DFT results

| Formula | Space group | Case | Method | Remark | Volume [Å³ per atom] | observed |
|---|---|---|---|---|---|---|
| ScPd6Pb2 | P-62m, no. 189 | - | HSE06 | - | 17.6 | - |
| 1T-MnTe2 | P-3m1 | - | r²SCAN+rVV10 | - | 26.3 | MnTe2 (Pa-3): volume 27.89 Å³/atom (diffraction) |
| Ba2SrLu4O9 | R32, no. 155 | external pressure of 20 GPa | PBEsol | - | 13.8 | - |
| Ca5Bi2O2 | P4/mmm, no. 123 | - | SevenNet-0 (machine-learned potential) | - | 24.8 | - |
| Ba2LaAcO4Cl2 | Amm2 | - | r²SCAN+rVV10 | - | 23.0 | - |
| Ir4CoAl5 | P4/mmm, no. 123 | - | r²SCAN | - | 13.0 | - |
| WTi2IrO8 | Cmm2, no. 35 | external pressure of 5 GPa | PBEsol | - | 10.5 | - |
| tin(IV) selenide | I4/mcm, no. 140 | - | rVV10 | - | 27.0 | SnSe2 (P-3m1): volume 25.74 Å³/atom (diffraction) |
| Nb6PdPt | Pm-3, no. 200 | - | HSE06 | - | 17.0 | - |
| Cu2CrSiSe4 | Pmn21 | +2.4% biaxial strain in the (100) plane | r²SCAN | - | 22.0 | - |
| InGa6N7 | R3m, no. 160 | - | GFN1-xTB (tight binding) | - | 13.4 | - |
| Ca3SiO | Imma, no. 74 | uniaxially strained by -1% along [100] | LDA | - | 19.4 | unstrained Ca3SiO (Pnma): volume 20.98 Å³/atom (diffraction) |
| Pd2Zn3 | P-3m1, no. 164 | ε_biax = +3% in the (0001) plane | SevenNet-0 (machine-learned potential) | - | 17.2 | - |
| YNiCu | Pmma, no. 51 | ε_biax = +2% in the (100) plane | SevenNet-0 (machine-learned potential) | doubtful: it relaxed to a cell whose proportions differ from the given one's by over 8% | 17.7 | - |
| Sn2PtS3Se3 | P3m1, no. 156 | external pressure of 4.5 GPa | CHGNet 0.3.0+D3(BJ) (machine-learned potential) | - | 20.1 | - |
| LaIrH6 | R-3m, no. 166 | - | r²SCANh | - | 9.4 | - |
| Na2InGaS4 | Amm2, no. 38 | - | r²SCAN | - | 24.7 | - |
| In5As3S3 | Pmm2, no. 25 | ε_biax = +1.2% in the (010) plane | r²SCAN | - | 29.2 | - |
| SeBr3 | Cm | - | HSE06+D3 | - | 34.2 | - |
| spinel GeFe2O4 | - | ε_biax = -3% in the (111) plane | PBEsol | - | 10.1 | unstrained GeFe2O4 (Fd-3m): volume 10.63 Å³/atom (diffraction) |
| PdAg2Zn2 | R-3m, no. 166 | - | PBEsol+SOC | - | 14.9 | - |
| RbPbRhF6 | F-43m, no. 216 | external pressure of 6 GPa | HSE06 | - | 13.7 | - |
| TiPtTe4 | P2/m | - | LDA | - | 25.5 | - |
| Lu4AsTe3 | Cmmm | at 1.5 GPa | PBEsol | - | 25.0 | - |